First-principles data

PBEsol+D3 run on alpha-Ga4GeO8 [C2/m], +6.75% shear strain between [010] and [001] finished: calculated minimum direct energy gap = 2.260 eV
LDA run on AlGaN2 [P3m1, #156], -2% isotropic strain within the (11-20) plane finished: calculated minimum direct energy gap = 3.074 eV
HSE06@PBE run on MgSiN2 [R3m], +3% biaxial strain in the (0001) plane finished: calculated minimum direct energy gap = 2.461 eV [observed: MgSiN2 (Pna21): smallest direct gap 6.35 eV (film, optical transmittance)]
revPBE run on HfTi3O8 [P-4m2, #115] finished: calculated minimum direct energy gap = 2.386 eV
HSE06 run on SnSi2O6 [C222, #21] finished: calculated minimum direct energy gap = 4.987 eV
RPBE run on Ga3Te2Se, sheet finished: calculated minimum direct energy gap = 1.490 eV
LDA run on CsPbBr2Cl [P4/mmm, #123], +1% isotropic strain within the (110) plane finished: calculated minimum direct energy gap = 1.237 eV [observed: unstrained CsPbBr2Cl (alloy, Pnma): band gap 2.59 eV]
LAK run on Sr2Zr2O3Se3 [Pmmm, #47], cell parameters taken from Sr2Zr2O3S3 finished: calculated minimum direct energy gap = 0.912 eV
GFN1-xTB (tight binding) run on 21R-SiC, +0.8% isotropic strain within the (0001) plane finished: calculated minimum direct energy gap = 2.971 eV [observed: unstrained SiC (3C, F-43m): smallest direct gap 6.0 eV (298 K)]
LDA run on K3TaO8 [I-42m, #121], +0.75% isotropic strain within the (001) plane finished: calculated minimum direct energy gap = 3.230 eV
HSE06 run on GeBi2Sb2I2 [R-3m, #166] finished: calculated minimum direct energy gap = 0.429 eV
HSE06+D3(BJ) run on Rb2Na2Se3S3 [Cm, #8] finished: calculated minimum direct energy gap = 1.285 eV
HSE06@PBE run on NaO [Immm, #71] finished: calculated minimum direct energy gap = 4.085 eV
r2SCAN+rVV10 run on Na3In2F5 [I4/mmm] finished: calculated minimum direct energy gap = 2.152 eV
r2SCAN run on GaAl2PAs2 [P3m1, #156], uniaxial ε_[0001] = +1.5%, ε⊥ = 0 finished: calculated minimum direct energy gap = 1.806 eV
PBE+D3(BJ) run on CsCNTe [Pnma] finished: calculated minimum direct energy gap = 3.066 eV
PBE run on GaAl2As3 [I-4m2, #119], -2% isotropic strain within the (001) plane finished: calculated minimum direct energy gap = 1.202 eV
HSE06@PBE run on GaBiO4 [P3121, #152] finished: calculated minimum direct energy gap = 2.434 eV
LDA run on Li2HfMoO6 [R3, #146] finished: calculated minimum direct energy gap = 2.532 eV
GW (G₀W₀@PBE) run on LiNbO2 [P63/mmc, #194], +2% equibiaxial strain in (11-20), other strain components zero finished: calculated minimum direct energy gap = 2.267 eV
HSE06@PBE run on Ga2Se3 [P6122, #178], at a pressure of 3 GPa finished: calculated minimum direct energy gap = 2.189 eV [observed: Ga2Se3 (α, sphalerite, F-43m) at ambient pressure: smallest direct gap 2.1 eV]
PBEsol run on RbKTiCl6 [F-43m] finished: calculated minimum direct energy gap = 2.102 eV
PBEsol+D3 run on Sr3Si2As4 [C2/c, #15] finished: calculated minimum direct energy gap = 0.967 eV
GFN1-xTB (tight binding) run on SnSi11 [Cm, #8], uniaxial strain ε = -0.75% along [001] finished: calculated minimum direct energy gap = 0.428 eV